As measured, unstrained Fe3Ge (P63/mmc) has a volume of 12.21 Å³/atom (diffraction).
Task: estimate the PBEsol result for D03 Fe3Ge (+1.5% uniaxial strain along [111]).
Answer: cell volume per atom 11.3 Å³/atom

Task: estimate the HSE06 result for Al1 Ba1 Ca2 [No. 63].
Answer: cell volume per atom 40.6 Å³/atom

Task: estimate the r2SCAN result for Cs3K2AuBi2 [R-3m].
Answer: cell volume per atom 43.3 Å³/atom

Q: What does HSE06 give for Al4 Ga1 Si1 Y2 [No. 38] (+0.75% biaxial strain in the (001) plane)?
A: The cell volume per atom is 19.1 Å³/atom.